Task: estimate the rVV10 result for Ta₂Si₄C₅ (space group R-3m).
Answer: density 6.980 g/cm³, mean distance to the nearest neighbour 1.970 Å, lattice constant a 3.100 Å, lattice constant c 45.82 Å and mean distance from the Ta site to its 3 nearest neighbours 2.151 Å

Task: estimate the rev-vdW-DF2 result for VAsI (space group P-6m2).
Answer: density 5.282 g/cm³, mean distance to the nearest neighbour 2.671 Å, lattice constant a 3.798 Å, lattice constant c 12.72 Å and mean distance from the V site to its 6 nearest neighbours 2.682 Å

Task: estimate the rev-vdW-DF2 result for alpha-SnO (space group P4/nmm).
Answer: density 6.243 g/cm³, mean distance to the nearest neighbour 2.246 Å, lattice constant a 3.846 Å, lattice constant c 4.845 Å and shortest distance from Sn to another atom 2.246 Å
Experiment gives SnO (P4/nmm) a density of 6.45 g/cm³ (tP4) and a = 3.796 Å (litharge type (B10)).

Q: What does DFT (PBEsol) give for HfVO₄ (space group P-42₁m) (spins alternating (100) planes)?
A: The density is 7.394 g/cm³ and the mean distance to the nearest neighbour is 1.932 Å.

Q: What does DFT (PBEsol) give for In₆TeO₁₂ (space group R-3)?
A: The density is 7.117 g/cm³, the mean distance to the nearest neighbour is 2.037 Å, the lattice constant a is 9.492 Å and the lattice constant c is 9.048 Å.
Experiment gives it a = 9.441, c = 8.994 Å (powder, cell quoted from ICSD 245526).

Q: What does DFT (PBEsol) give for SnBi₂Se₄ (space group Cccm)?
A: The density is 7.096 g/cm³, the mean distance to the nearest neighbour is 2.911 Å, the lattice constant a is 8.288 Å, the lattice constant b is 11.61 Å and the lattice constant c is 8.291 Å.

Q: What does DFT (PBE) give for PtRu₅ (space group Pmmm)?
A: The density is 13.76 g/cm³, the mean distance to the nearest neighbour is 2.663 Å, the lattice constant a is 2.706 Å, the lattice constant b is 3.828 Å, the lattice constant c is 8.163 Å and the mean distance from the Ru site to its 12 nearest neighbours is 2.705 Å.

Task: estimate the DFT (PBEsol) result for CaScSi (space group P4/nmm).
Answer: density 2.603 g/cm³, mean distance to the nearest neighbour 2.868 Å, lattice constant a 4.442 Å, lattice constant c 7.313 Å and mean distance from the Sc site to its 4 nearest neighbours 2.762 Å

Task: estimate the DFT (PBE) result for CsSrAl₇Ge (space group P4mm).
Answer: density 3.395 g/cm³, mean distance to the nearest neighbour 2.839 Å, lattice constant a 4.548 Å, lattice constant c 11.40 Å and mean distance from the Cs site to its 16 nearest neighbours 3.623 Å

Task: estimate the DFT (PBE) result for Ga₄Al₂P₃Sb₃ (space group P-4m2) (P-4m2 order with 22% unlike pairs).
Answer: density 4.360 g/cm³, mean distance to the nearest neighbour 2.492 Å, lattice constant a 4.139 Å and lattice constant c 17.59 Å

Q: What does r2SCAN+D3(BJ) give for TiS₃ (titanium trisulfide) (space group P2₁/m)?
A: The density is 3.253 g/cm³, the mean distance to the nearest neighbour is 2.239 Å, the lattice constant a is 4.973 Å, the lattice constant b is 3.400 Å, the lattice constant c is 8.767 Å and the β of the conventional cell is 97.33 °.
In the lab, it shows a density of 3.25 g/cm³ (x-ray) and a = 4.948, b = 3.379, c = 8.748 Å (single crystal, single-crystal X-ray diffraction, on the paper's own axes).

Task: estimate the rev-vdW-DF2 result for CuPbAl₂S₅ (space group P3m1).
Answer: density 4.768 g/cm³, mean distance to the nearest neighbour 2.469 Å, lattice constant a 3.574 Å, lattice constant c 15.27 Å and mean distance from the Pb site to its 6 nearest neighbours 2.924 Å

Task: estimate the DFT (PBEsol) result for TiVGe₂Si₂ (space group F222).
Answer: density 5.927 g/cm³, mean distance to the nearest neighbour 2.536 Å, lattice constant a 4.780 Å, lattice constant b 8.245 Å, lattice constant c 8.537 Å and mean distance from the V site to its 10 nearest neighbours 2.672 Å

Q: What does DFT (PBE) give for PbGe2S3 (space group P-3m1)?
A: The density is 5.576 g/cm³, the mean distance to the nearest neighbour is 2.779 Å, the lattice constant a is 3.964 Å, the lattice constant c is 9.818 Å and the mean distance from the S site to its 6 nearest neighbours is 2.817 Å.

Task: estimate the DFT (PBE) result for CdHg₅S₆ (space group C2).
Answer: density 6.950 g/cm³, mean distance to the nearest neighbour 2.410 Å, lattice constant a 20.19 Å, lattice constant b 4.534 Å, lattice constant c 7.095 Å and β of the conventional cell 105.8 °

Task: estimate the DFT (PBEsol) result for Cd3PdN (space group Pm-3m).
Answer: density 8.654 g/cm³, mean distance to the nearest neighbour 2.407 Å, lattice constant a 4.445 Å and mean distance from the Cd site to its 2 nearest neighbours 2.222 Å